Calculated properties

- Ba2CrO3F (P4/nmm), (100) facet, 3.9 Å thick film: GGA-PBEsol magnetic moment 0.43 μB per atom
- cadmium metastannate (Pnma), substitutional Bi impurity at the Cd site, 1 out of 8: HSE computed widest gap near the Fermi level 2.091 eV, computed gap between filled and empty levels 0.000 eV; vs observed: undoped CdSnO3 (Pnma): band gap = 3.0 eV (powder)